Calculated properties

PBE0 predicts that SrLiAs (space group P4/nmm) has a computed bandgap of 2.11 eV. HSE gives ScRh2PtB (space group P4/mmm) (on the lattice of ScRh2NiB) a computed bandgap of 0.00 eV. HSE06+D3 predicts that GaAlSeS (space group Pm) has a computed bandgap of 2.25 eV. r²SCAN predicts that Cd2Hg2ZnS5 (space group Imm2) has a computed bandgap of 0.77 eV. BEEF-vdW predicts that ZnSrSi (space group P6_3/mmc) has a computed bandgap of 0.00 eV. r2SCAN+SOC gives Ga2VTa (space group Amm2) (+1.6% biaxial strain in the (001) plane, other dimensions held) a computed bandgap of 0.00 eV. B3PW91 gives antiperovskite Mg3NSb a computed bandgap of 1.86 eV. In experiments on Mg3NSb (Pm-3m), the smallest direct gap is 1.3 eV (film, 295 K, optical absorption onset). HSE predicts that ZnHg4S2Te3 (space group R3m) has a computed bandgap of 0.00 eV. HSE gives Pb4S2SeTe (space group Cm) a computed bandgap of 1.45 eV. r²SCAN gives layered NbLiO2 (-2% biaxial strain in the (10-10) plane) a computed bandgap of 1.66 eV. GGA-PBEsol predicts that In2Co3Ge (space group Cmmm) has a computed bandgap of 0.00 eV. HSE predicts that Al2WTi3 (space group P4/mmm) has a computed bandgap of 0.00 eV. HSE predicts that VNi (space group Cmmm) (remark: doubtful: it relaxed to a cell whose proportions differ from the given one's by over 8%) has a computed bandgap of 0.00 eV. LAK gives NiCu3 (space group Pm-3m) (on the lattice of Cu3Al) a computed bandgap of 0.00 eV. In experiments on unstrained Cu0.75Ni0.25 (alloy, Fm-3m), the band gap is 0 eV (metallic, no gap). HSE gives AlWS3O (space group P-1) (remark: doubtful: a missing or small moment may come from starting with too little spin, or none) a computed bandgap of 0.00 eV. DD-RSH-CAM predicts that Na6OTe2 (space group Fm-3m) has a computed bandgap of 1.71 eV.